ordered Zr1.5Ti1.5Ir (space group R32)
functional: LDA
calculated band gap: 0.00 eV

rock-salt HgTe (space group Fm-3m), at 1 GPa
functional: TASK
calculated band gap: 0.00 eV
experiment: HgTe (F-43m) at ambient pressure: band gap 0 eV (a semimetal, at an unstated temperature)

Zn5CdB2P2O14 (space group P1)
functional: HSE06
calculated band gap: 4.96 eV

C10H16N2O8Pd (space group P1), external pressure of 1.5 GPa
functional: HSE06
calculated band gap: 4.35 eV

XeC2O4F2 (space group C2/m), under biaxial strain of -1.5% in the (100) plane
functional: HSE12
calculated band gap: 5.33 eV

Li3AcAs2 (lithium actinium arsenide) (space group P-3m1)
functional: HSE06
calculated band gap: 1.11 eV

Ba4Sb2S (space group I4/mmm)
functional: r2SCAN
calculated band gap: 0.97 eV

C18H4Cl4N4S4 (space group P-1)
functional: mBEEF
calculated band gap: 1.53 eV

RbIBr6 (space group P-1)
functional: RS-DDH
calculated band gap: 3.33 eV

Rb3K2AgSb2 (space group R-3m)
functional: DD-RSH-CAM+SOC
calculated band gap: 1.49 eV

SbAlF6 (space group R-3)
functional: evGW0@r2SCAN
calculated band gap: 7.99 eV

Zr3Pt2NiGe3 (zirconium platinum nickel germanide) (space group P3m1), under biaxial strain of +1% in the (11-20) plane
functional: HSE06
calculated band gap: 1.05 eV

orthorhombic Bi2Se3, under biaxial strain of +1.5% in the (001) plane
functional: evGW0@r2SCAN
remark: doubtful: the step to a band edge, which was taken from another method's bands, may not hold here
calculated band gap: 1.39 eV
experiment: unstrained Bi2Se3 (tetradymite, R-3m): band gap 0.27 eV (298 K)

CaPb4Te5 (calcium lead telluride) (space group I4/m)
functional: HSE06
calculated band gap: 1.64 eV

HfVN2 (hafnium vanadium nitride) (space group Pmmn)
functional: r2SCAN
remark: not the ground state; doubtful
calculated band gap: 0.00 eV

Lu2ScAlO6 (lutetium scandium aluminum oxide) (space group C2/m), uniaxial [010] strain of -3%
functional: DD-r2SCANH
calculated band gap: 6.53 eV